Within GGA-PBE, a 2D form of CrNbTe4 (+2% biaxial strain in its plane) is found to have a magnetic moment per atom of 0.42 μ_B/atom.
TaNbC2 (space group R-3m) was studied in GGA-PBEsol, where its lowest q = 0 optical phonon frequency ν_opt (minus sign if imaginary) equals 108.3 cm-1.
cubic LaAlO3 (space group Pm-3m) was studied in r²SCAN+D4, where its theoretical VBM–CBM gap equals 4.03 eV. Measurements on LaAlO3 (perovskite) find a band gap of 5.6 eV (d-state bandgap).
Within PET-OMAD-S (machine-learned potential), NaCaI3 (space group Pnma) is found to have a G_Hill of 4.60 GPa, a Young's modulus (Voigt–Reuss–Hill average) of 11.70 GPa, a polycrystalline Poisson's ratio ν (Hill average) of 0.271, an isotropic aggregate VP of 1.944 km s⁻¹, a transverse sound velocity vt of the polycrystalline aggregate of 1.090 km s⁻¹ and a Debye temperature derived from elastic moduli of 107.4 K.
Within LDA, Pb2TiSnO6 (space group I4mm) (+1.6% biaxial strain in the (001) plane, other dimensions held) (remark: doubtful) is found to have a direction-averaged hole mass mh (harmonic mean) of 1.596 mₑ.
Within GGA-PBEsol, Cs2Pb2ClBr5 (space group Fmm2) (-2.4% biaxial strain in the (010) plane, other dimensions held) is found to have an average nearest-neighbor distance of 2.997 Å, a minimum first-shell coordination distance d_min of Br of 2.918 Å and a distance from Br to its farthest first-shell neighbor of 2.976 Å.
Within r²SCAN, SrSc2TiO6 (space group P4/mmm) is found to have a theoretical VBM–CBM gap of 0.32 eV.
Within GGA-PBE, Ni3MgO4 (space group Pm-3n) is found to have a lowest q = 0 optical phonon frequency ν_opt (minus sign if imaginary) of -195.7 cm-1.
Within LDA, rhombohedral FeF3 (remark: not the ground state) is found to have a maximum atom-resolved spin moment of 4.332 μB. In experiments on it, the ordered moment is 4.45 μB (rhombohedral, for Fe, neutron diffraction).
W2MoSi6 (space group C222) (+4.5% uniaxial strain along [100], other dimensions held) was studied in MS2, where its theoretical VBM–CBM gap equals 0.00 eV.
zinc-blende AlN (+1% biaxial strain in the (111) plane) was studied in MACE-MPA-0+D3(BJ) (machine-learned potential), where its lowest q = 0 optical phonon frequency ν_opt (minus sign if imaginary) equals 617.7 cm-1.
Within LDA, TiVO4 (space group Cmmm) (+3% biaxial strain in the (001) plane, other dimensions held) is found to have a spin polarisation in the vicinity of the Fermi level of 96.27 % and a maximum atom-resolved spin moment of 0.917 μB.
Within PBE+U, CsRb2MnF5 (space group P4/mbm) is found to have a magnetic moment per atom of 0.56 μ_B/atom.
Within r²SCAN+rVV10, K5AgSe3 (space group P-62m) is found to have a formation energy from the elements of -0.99 eV per atom.
Within PBE+D3(BJ), CdSe (space group P3_221) is found to have a V/N of 24.2 Å^3/atom. Measurements on CdSe (P63mc) find a volume of 28.05 Å³/atom (diffraction).
AuLi5Cl6 (space group R3) was studied in LDA, where its formation energy from the elements equals -1.80 eV per atom.
GaAl2PAs2 (space group Cm) (-0.75% biaxial strain in the (001) plane) was studied in GGA-PBE, where its effective mass of electrons equals 0.35 mₑ.
Within SevenNet-l3i5 (machine-learned potential), Zn3TeO6 (space group R3) is found to have a G_Hill of 35.41 GPa, a Young's modulus (Voigt–Reuss–Hill average) of 97.98 GPa, a stiffness matrix element C11 of 237.2 GPa, a stiffness matrix element C12 of 137.3 GPa, a stiffness matrix element C13 of 83.54 GPa and a stiffness matrix element C33 of 199.5 GPa.
HfZrGe2O8 (space group I-4) (+1.6% biaxial strain in the (001) plane) was studied in GGA-PBE, where its unit-cell edge length a equals 4.991 Å, its cell parameter along the c axis equals 10.50 Å, its ρ equals 6.890 g/cm³, its average nearest-neighbor distance equals 1.877 Å, its minimum first-shell coordination distance d_min of Hf equals 2.175 Å and its distance from Hf to its farthest first-shell neighbor equals 2.269 Å.
Mo2SSe2Te (space group P21/m) (+1.2% biaxial strain in the (001) plane) was studied in r²SCAN+D3(BJ), where its unit-cell edge length a equals 5.807 Å, its lattice parameter b equals 3.366 Å, its cell parameter along the c axis equals 13.45 Å, its ρ equals 6.447 g/cm³, its average nearest-neighbor distance equals 2.500 Å and its minimum first-shell coordination distance d_min of Te equals 2.717 Å.
Nb3Mo3CN5 (space group P3m1) was studied in GGA-PBE, where its ρ equals 8.324 g/cm³, its average nearest-neighbor distance equals 2.138 Å, its unit-cell edge length a equals 3.174 Å, its cell parameter along the c axis equals 14.83 Å and its mean distance between the niobium site and the 6 closest atoms equals 2.222 Å.
Within PET-OMat-S (machine-learned potential), Ca2Cr2O5 (space group Pbam) (+2% biaxial strain in the (001) plane) (remark: not the ground state) is found to have an energy relative to the unstrained structure of 4.273 meV/atom and a mean in-plane stress σ∥ (positive = tensile) of 2.625 GPa.
Within GGA-PBEsol, NiAs-type ScTe (space group P63/mmc) (+1% biaxial strain in the (0001) plane) (remark: doubtful) is found to have a ⟨vF⟩ of 3.472 10⁵ m/s.
Cr3SnO8 (space group C2/m) was studied in RPBE, where its magnetic moment per atom equals 0.50 μ_B/atom.
Within GGA-PBE, Ge4S2SeTe (space group Pm) (remark: doubtful) is found to have an effective mass of electrons of 0.56 mₑ.
Within LDA, Sc2Ge2Te5 (space group P-3m1) (+3% uniaxial strain along [1-100]) (remark: doubtful: it includes the strain energy of another functional's geometry) is found to have an energy relative to the unstrained structure of 12.62 meV/atom.
rutile HfO2 (-1% biaxial strain in the (001) plane) was studied in PET-MAD-S 1.6+D3(BJ) (machine-learned potential), where its energy relative to the unstrained structure equals 2.963 meV/atom and its mean in-plane stress σ∥ (positive = tensile) equals -3.871 GPa.
trigonal Te was studied in revPBE (remark: doubtful: it relaxed to a cell whose proportions differ from the given one's by over 8%), where its direction-averaged hole mass mh (harmonic mean) equals 0.256 mₑ, its G_Hill equals 8.97 GPa, its Young's modulus (Voigt–Reuss–Hill average) equals 20.84 GPa, its stiffness matrix element C11 equals 12.69 GPa and its stiffness matrix element C12 equals 2.03 GPa. Experiment gives it a hole mass of 0.19 m_e (density-of-states), a shear modulus of 15.7 GPa (A8), a Young's modulus of 41.2 GPa (A8), a C11 of 32.57 GPa (trigonal, single crystal, 298 K) and a C12 of 8.6 GPa (trigonal, single crystal).
Within GGA-PBE, WC-type VC (-2% biaxial strain in the (0001) plane) is found to have an average DOS within approximately ±0.2 eV of the Fermi level of 0.835 states/eV per atom, a ⟨vF⟩ of 2.708 10⁵ m/s, a spin polarisation in the vicinity of the Fermi level of -14.90 % and a maximum atom-resolved spin moment of 0.404 μB.
C (space group R-3m) (started as R-3m (form 1)) was studied in GFN1-xTB (tight binding), where its V/N equals 8.7 Å^3/atom. Experiment gives C (Fd-3m) a volume of 5.67 Å³/atom (303 K, diffraction).
Within PBE+D3(BJ), CuTe2I (space group P2_1/c) is found to have a unit-cell edge length a of 8.744 Å, a lattice parameter b of 4.688 Å, a cell parameter along the c axis of 12.81 Å, a ρ of 6.276 g/cm³, an average nearest-neighbor distance of 2.571 Å and a lattice parameter β (conventional cell) of 116.1 °. Experimentally, CuTe2I (P21/c) has a = 8.665, b = 4.914, c = 16.496 Å (single crystal, 293 K, single-crystal X-ray diffraction, on the paper's own axes).
W4S3Se5 (space group Cm) (Cm order with 40% unlike pairs) was studied in r²SCAN+D3(BJ), where its theoretical direct gap Eg,dir equals 1.498 eV.